Computed values

| Crystal | Space group | experimental value | Functional | Result |
|---|---|---|---|---|
| orthorhombic Ti$_2$N$_2$ClBr | Pmm2 | - | PET-OMat-S+D3(BJ) (machine-learned potential) | Voigt–Reuss–Hill shear modulus 34.57 GPa; E$_{VRH}$ 83.43 GPa |
| rhombohedral MgZnO$_2$ | R-3m | - | SevenNet-l3i5 (machine-learned potential) | Voigt–Reuss–Hill shear modulus 66.02 GPa; E$_{VRH}$ 174.3 GPa; ΔE (vs. Pmn21 phase) 20.13 meV per atom |
| hexagonal GaSc$_5$N$_6$ | P-6m2 | - | PET-OMat-S+D3(BJ) (machine-learned potential) | Voigt–Reuss–Hill shear modulus 70.12 GPa; E$_{VRH}$ 184.3 GPa; Poisson's ratio from the Hill-averaged bulk and shear moduli 0.314; longitudinal sound speed in the polycrystalline material 7.997 km/s; transverse acoustic velocity v$_T$ in polycrystalline form 4.165 km/s; θ$_D$ from the mean sound velocity 590.7 K |
| cubic La$_2$FeAlO$_6$ | Fm-3m | - | SevenNet-l3i5 (machine-learned potential) | Voigt–Reuss–Hill shear modulus 90.18 GPa; E$_{VRH}$ 209.5 GPa; C$_{11}$ 200.5 GPa; C$_{12}$ 54.39 GPa; C$_{44}$ 103.8 GPa; Poisson's ratio from the Hill-averaged bulk and shear moduli 0.161 |
| orthorhombic ZrGeO$_4$ | Pmn2$_1$ | - | rigid-ion Morse (force field) | Voigt–Reuss–Hill shear modulus 120.7 GPa; E$_{VRH}$ 315.2 GPa |
| trigonal Al$_2$AsSb | P3m1 | - | PET-MAD-S 1.6 (machine-learned potential) | Voigt–Reuss–Hill shear modulus 32.31 GPa; E$_{VRH}$ 81.88 GPa; C$_{11}$ 102.8 GPa; C$_{12}$ 40.12 GPa; C$_{13}$ 28.71 GPa; C$_{33}$ 127.4 GPa |
| Sr2AlNbO6 | P4/mmm | - | MACE-MPA-0 (machine-learned potential) | Voigt–Reuss–Hill shear modulus 97.29 GPa; E$_{VRH}$ 242.2 GPa; C$_{11}$ 316.9 GPa; C$_{12}$ 94.00 GPa; C$_{13}$ 95.07 GPa; C$_{33}$ 235.2 GPa |
| orthorhombic Mn$_3$AgZn$_2$ | Cmmm | - | MACE-MPA-0 (machine-learned potential) | Voigt–Reuss–Hill shear modulus 47.31 GPa; E$_{VRH}$ 121.9 GPa; Poisson's ratio from the Hill-averaged bulk and shear moduli 0.289; longitudinal sound speed in the polycrystalline material 4.587 km/s; transverse acoustic velocity v$_T$ in polycrystalline form 2.500 km/s; θ$_D$ from the mean sound velocity 338.5 K |
| orthorhombic GeSi$_7$ | Pmm2 | - | GFN1-xTB (tight binding) | Voigt–Reuss–Hill shear modulus 44.93 GPa; E$_{VRH}$ 114.1 GPa; Poisson's ratio from the Hill-averaged bulk and shear moduli 0.270; theoretical Vickers hardness (H$_v$, empirical model) 6.785 GPa; longitudinal sound speed in the polycrystalline material 7.536 km/s |
| CsLiTa2O6 | Fm-3m | - | DFT-PBEsol | Voigt–Reuss–Hill shear modulus 121.6 GPa; E$_{VRH}$ 303.5 GPa |
| ordered In₀.₅Ga₀.₅AlSe₃ | R3 | - | PET-MAD-S 1.6 (machine-learned potential) | Voigt–Reuss–Hill shear modulus 29.29 GPa; E$_{VRH}$ 77.82 GPa; C$_{11}$ 125.8 GPa; C$_{12}$ 61.67 GPa; C$_{13}$ 45.31 GPa; C$_{33}$ 124.8 GPa |
| Ga3P2As | Imm2 | - | MACE-MPA-0 (machine-learned potential) | Voigt–Reuss–Hill shear modulus 42.42 GPa; E$_{VRH}$ 107.8 GPa; Poisson's ratio from the Hill-averaged bulk and shear moduli 0.271; theoretical Vickers hardness (H$_v$, empirical model) 6.405 GPa; longitudinal sound speed in the polycrystalline material 5.532 km/s; transverse acoustic velocity v$_T$ in polycrystalline form 3.103 km/s |
| RbLiAu2 | P4/mmm | - | PET-MAD-S 1.6 (machine-learned potential) | Voigt–Reuss–Hill shear modulus 12.00 GPa; E$_{VRH}$ 31.61 GPa; C$_{11}$ 30.99 GPa; C$_{12}$ 22.94 GPa; C$_{13}$ 21.33 GPa; C$_{33}$ 87.22 GPa |
| Pt6InAs | P4/mmm | - | PET-MAD-S 1.6 (machine-learned potential) | Voigt–Reuss–Hill shear modulus 37.82 GPa; E$_{VRH}$ 106.3 GPa; C$_{11}$ 218.7 GPa; C$_{12}$ 182.2 GPa; C$_{13}$ 163.5 GPa; C$_{33}$ 229.3 GPa |
| anatase HfO$_2$ | - | HfO2 (P21/c): shear modulus = 109.2 GPa (powder, sonic resonance at room temperature); HfO2 (monoclinic, P21/c): Young's modulus = 240 GPa (298 K) | rVV10 | Voigt–Reuss–Hill shear modulus 48.22 GPa; E$_{VRH}$ 133.0 GPa; C$_{11}$ 355.2 GPa; C$_{12}$ 99.27 GPa; C$_{13}$ 137.7 GPa |
| cubic Sn$_3$N$_4$ | I-43d | Sn3N4 (γ, spinel, Fd-3m): shear modulus = 64 GPa (nanoindentation) | DFT-PBEsol | Voigt–Reuss–Hill shear modulus 40.08 GPa; E$_{VRH}$ 102.4 GPa; C$_{11}$ 97.84 GPa; C$_{12}$ 65.88 GPa; C$_{44}$ 72.85 GPa |